Formula & Symmetry & lab value & Functional & Mean atomic volume [Å^3/atom] \\
\hline
TiN & P-6m2 & TiN (Fm-3m): volume 9.49 Å³/atom (diffraction) & GGA-PBEsol & 9.6 \\